| crystal | space group | method | remark | result | measured |
|---|---|---|---|---|---|
| pyrite FeS2 | Pa-3 | HSE | - | net magnetization 0.00 μB/atom | - |
| beta-pyrochlore Os2CsO6 | - | r2SCAN0 | - | average volume per atom 14.3 Å³ per atom | - |
| CdEuGeS4 | No. 40 | r²SCAN | - | binding energy per atom relative to free atoms 3.85 eV atom⁻¹ | - |
| MgCr2O4 | Cmcm | SCAN | - | isotropic shear modulus 108 GPa; E_iso 275 GPa; orientation-averaged Poisson's ratio 0.280; c11 402 GPa; c12 126 GPa; c13 76.8 GPa | - |
| Tl3AsSe3 | R3m | r²SCAN | - | E_f -0.39 eV atom⁻¹ | - |
| CsCl-type TlBr | No. 221 | AM05 | without LO-TO splitting | maximum zone-center phonon frequency (no LO-TO splitting) 23 cm-1 | zone-centre TO phonon = 43 cm⁻¹ (infrared reflectivity oscillator fit) |
| rutile ZnF2 | No. 136 | HSE | - | electronic contribution to the dielectric constant 2.30 | - |
| inverse spinel Fe2NiO4 | No. 74 | GGA-PBE | - | isotropic shear modulus 60.7 GPa; E_iso 163 GPa; orientation-averaged Poisson's ratio 0.343 | Fe2NiO4 (Fd-3m): Young's modulus = 180 GPa, Poisson's ratio = 0.327 (polycrystal, 298 K); Fe2NiO4 (trevorite, Fd-3m): shear modulus = 71.3 GPa (ultrasonic) |
| Fe12SrO19 | No. 194 | PBE0 | - | computed band gap 3.46 eV | smallest direct gap = 1.7 eV |
| InPS4 | No. 82 | optB88-vdW | - | computed smallest direct gap 2.31 eV | band gap = 3.44 eV |
| MgCaSiO4 olivine | - | r²SCAN | - | average volume per atom 12.1 Å³ per atom | volume = 12.20 Å³/atom (diffraction) |
| cubic perovskite BaLiF3 | - | RPBE | - | computed smallest direct gap 6.68 eV | optical gap = 10.08 eV (single crystal, VUV absorption edge) |
| Hg3AsS4Br | No. 186 | PBE0 | - | average volume per atom 27.2 Å³ per atom | - |
| Cr3C2 | No. 62 | AM05 | - | isotropic shear modulus 190 GPa; E_iso 482 GPa; orientation-averaged Poisson's ratio 0.271; c11 541 GPa; c12 242 GPa; c13 247 GPa | shear modulus = 182 GPa (polycrystal, ultrasonic interferometry), Young's modulus = 400 GPa (orthorhombic, approximate value), Poisson's ratio = 0.28 |
| MnBaF4 | No. 36 | B3LYP | - | E_f -3.62 eV atom⁻¹ | - |
| cubic spinel Cr2CdO4 | - | r2SCANh | - | computed band gap 3.51 eV | - |
| β-FeB | No. 62 | rVV10 | - | E_f -0.32 eV atom⁻¹ | formation enthalpy = -71.13 kJ/mol (298 K) |
| diamond-cubic Ge | - | revTPSS | - | longitudinal sound velocity 5.02 km s⁻¹; transverse sound velocity 3.05 km s⁻¹; Debye temperature (ΘD) 351 K | longitudinal speed of sound = 5.41 km/s, transverse speed of sound = 3.18 km/s (298 K, quasi-isotropic), Debye temperature = 375 K (single crystal, from elastic constants, measured elastic constants) |
| CuAl2O4 | Fd-3m | optB88-vdW | - | E_f -2.54 eV atom⁻¹ | formation enthalpy = -1824 kJ/mol, or -2.701 eV/atom (powder, DSC of the reaction with CO) |
| NaBrO3 | No. 198 | HSE | - | ε(0) 5.9 | static permittivity = 5.7 (298 K, constant stress, at 1 kHz) |
| NaCl-type SrO | - | HSEsol | - | computed band gap 4.68 eV | band gap = 6.0 eV (NaCl type, approximate) |
| Pb5S2I6 | No. 12 | BLYP | it relaxed far from the starting structure | average volume per atom 46.3 Å³ per atom | volume = 35.26 Å³/atom (diffraction) |
| EuLiPSe4 | No. 40 | GGA-PBE | - | computed smallest direct gap 0.07 eV | band gap = 2.0 eV |
| Al2Be3Si6O18 beryl | - | r2SCAN+rVV10 | - | E_f -3.11 eV atom⁻¹ | formation enthalpy = -9007 kJ/mol (beryl, 298 K) |